GW (G0W0@PBE) predicts that B3 magnesium monoxide has a calculated smallest valence-to-conduction band gap at the same k-point of 6.000 eV. In the lab, MgO (Fm-3m) shows a band gap of 7.8 eV. LDA gives Sr2TiSnO6 (space group P4/mmm) (remark: doubtful) an electron band mass of 0.61 m_e. TPSS gives fcc platinum an atomic volume of 15 Å3/atom. Experiment gives it a volume of 15.09 Å³/atom (diffraction). PBE0@PBE predicts that ordered In0.5GaAl0.5O3 (space group No. 146) (+1% biaxial strain in (0001), no Poisson relaxation) has a calculated smallest valence-to-conduction band gap at the same k-point of 4.598 eV. PBE+U predicts that CrBO3 (space group R-3c) has a unit-cell parameter a of 4.647 angstrom and a unit-cell parameter c of 14.59 angstrom. Measurements on CrBO3 (R-3c) find a = 4.573, c = 14.23 Å (diffraction). PBEsol gives 3C-carborundum (space group No. 216) an E_form of -0.3 eV atom⁻¹. When SiC (F-43m) is measured, the formation enthalpy is -65.3 kJ/mol (cubic, beta, 298.15 K). PET-OMat-S (machine-learned potential) gives Al2In5P4As3 (space group No. 160) a B_0 of 58 GPa. PBEsol gives Si2Ge (space group P63/mmc) an atomic volume of 16 Å3/atom. PET-OMat-S+D3(BJ) (machine-learned potential) gives In3PAs2 (space group P63mc) an E_form of -0.2 eV atom⁻¹. PBE predicts that SnCdCu2O4 (space group No. 12) (ε_biax = -0.75% in the (001) plane) has a unit-cell parameter a of 11.83 angstrom, a lattice constant b of 3.269 angstrom, a unit-cell parameter c of 6.020 angstrom, a mass per unit volume of 6.108 g/cc, an average nearest-neighbor distance of 1.938 angstrom and a shortest bond length from Cu to its first coordination sphere of 1.858 angstrom. PET-OMat-S (machine-learned potential) predicts that Zn2Ta (space group No. 227) (-0.5% [111] uniaxial strain) has an atomic volume of 15 Å3/atom. Stillinger-Weber (force field) gives Hg2Zn2SeTe3 (space group Pm) (remark: without LO-TO splitting) an ω_max(Γ) of 294 cm^-1.